Computed values

Re<sub>4</sub>S<sub>5</sub>Se<sub>3</sub> (space group P3m1) by PBE+D3(BJ) -> atomic volume 17.7 Å³/atom
CoPtPAs (space group Pmm2) by PBEsol -> ΔE<sub>f</sub> -0.31 eV/atom
Mo3ReS5Se3 (space group P3m1) by PBE+D3(BJ) -> magnetization M 0.04 Bohr magnetons per atom
ZrWSi<sub>4</sub> (space group C2/m) by WC (remark: doubtful: it includes the strain energy of another functional's geometry) -> ΔE<sub>f</sub> -0.42 eV/atom
HgPtAs (space group P4/nmm), external pressure of 1.5 GPa by PBEsol -> calculated band gap 0.00 eV
WN2 (space group Fd-3m), +3% uniaxial strain along [001] by HSE06@PBE -> calculated minimum vertical band gap 1.511 eV
BST 50/50 (BaSrTi<sub>2</sub>O<sub>6</sub>) (space group R3m) by MACE-MPA-0 (machine-learned potential) (remark: without LO-TO splitting) -> ω<sub>max</sub>(Γ) 790 cm^-1
Sb<sub>2</sub>O<sub>2</sub>ClBr, 2D slab, +4.8% in-plane uniaxial strain perpendicular to the shortest lattice vector by HSE06@PBE -> ionization energy 7.16 eV
SnGe<sub>2</sub>Si<sub>3</sub>N<sub>8</sub> (space group Pm), under biaxial strain of +1.2% in the (001) plane by PET-OMAD-S (machine-learned potential) -> strain energy E<sub>s</sub> 3.059 meV per atom, mean in-plane stress σ<sub>∥</sub> (positive = tensile) 3.296 GPa
MoWSe6 (space group P4mm) by PBE -> density ρ 4.159 g/cm3, nearest-neighbor distance averaged over all atoms 2.353 angstrom, cell parameter a 6.687 angstrom, first-shell ⟨d⟩ at the Se site 2.414 angstrom
gallium monophosphide (GaP) (space group F-43m), fixed GaAs cell by PBE -> calculated band gap 0.59 eV [measured: unstrained GaP (F-43m): band gap = 2.24 eV (300 K)]
Mo4S5Se3 (space group P3m1), -1% biaxial strain in the (0001) plane by PBE+D3(BJ) -> (0001) out-of-plane strain 0.370 %
beta-elemental tin (space group I4<sub>1</sub>/amd) by MACE-MPA-0 (machine-learned potential) -> atomic volume 28.4 Å³/atom [measured: volume = 27.06 Å³/atom (298 K, diffraction)]
SnHfSi<sub>2</sub>O<sub>8</sub> (space group Imm2) by HSE06@PBE -> calculated band gap 4.84 eV
NbSiO<sub>4</sub> (space group Cmmm) by LDA -> density of states N(E) averaged over approximately E<sub>F</sub> ± 0.2 eV 0.210 states/eV per atom
PtNi<sub>3</sub>Si<sub>4</sub> (space group Pm), under biaxial strain of +0.75% in the (001) plane by SevenNet-l3i5 (machine-learned potential) -> strain energy E<sub>s</sub> 0.843 meV per atom, mean in-plane stress σ<sub>∥</sub> (positive = tensile) 1.370 GPa
NaFeAsO<sub>4</sub> (space group Pnma) by PBE (remark: not the ground state) -> density ρ 4.061 g/cm3, nearest-neighbor distance averaged over all atoms 1.857 angstrom, cell parameter a 10.78 angstrom, unit cell dimension b 6.341 angstrom, length of lattice vector c 5.208 angstrom, mean Fe-site bond distance (CN = 6) 2.213 angstrom
MgZnO<sub>2</sub> (space group P-4m2), under biaxial strain of -1.2% in the (100) plane by rigid-ion Morse (force field) -> strain energy E<sub>s</sub> 2.116 meV per atom, mean in-plane stress σ<sub>∥</sub> (positive = tensile) -2.345 GPa
MgCdZn<sub>3</sub>S<sub>5</sub> (space group R3m) by PBE -> atomic volume 21.9 Å³/atom
NbSi6C7 (space group R3m), +2% biaxial strain in the (0001) plane, other dimensions held by PBE -> density of states N(E) averaged over approximately E<sub>F</sub> ± 0.4 eV 0.172 states/eV per atom, strain energy E<sub>s</sub> 14.17 meV per atom, mean in-plane stress σ<sub>∥</sub> (positive = tensile) 9.810 GPa
gallium(III) antimonide (GaSb) (space group Pa-3), external pressure of 2 GPa by PBE+D3 -> density of states N(E) averaged over approximately E<sub>F</sub> ± 0.4 eV 0.166 states/eV per atom
InGaPSb (space group R3m) by PBEsol -> atomic volume 26.9 Å³/atom
WSnO4 (space group Pnna) by PBEsol -> calculated band gap 0.86 eV [measured: band gap = 1.7 eV (α, approximate)]
AgScO<sub>2</sub> (space group P3m1) by r2SCAN -> ΔE<sub>f</sub> -2.10 eV/atom
PtInGa (space group F-43m) by PBE -> calculated band gap 0.00 eV
BiSb<sub>3</sub>Te<sub>6</sub>, 2D slab, +3% in-plane biaxial strain by LAK -> conduction band minimum below the vacuum level 4.45 eV
Li2NbSbO6 (space group R3) by PBE -> calculated band gap 2.63 eV
rock-salt TaC (space group Fm-3m), +1.5% uniaxial strain along [111], other dimensions held by LDA (remark: doubtful: it includes the strain energy of another functional's geometry) -> strain energy E<sub>s</sub> 11.78 meV per atom
CdSn4S5 (space group I4/mmm), -0.75% biaxial strain in the (001) plane by MACE-MPA-0 (machine-learned potential) -> atomic volume 25.6 Å³/atom
Mn<sub>3</sub>CuZn<sub>4</sub> (space group Cmmm) by LAK -> magnetization M 1.31 Bohr magnetons per atom
alpha-lead(II) orthovanadate by PBEsol -> calculated band gap 2.71 eV
NbW2SnSi5 (space group Cm) by PBEsol -> atomic volume 14.7 Å³/atom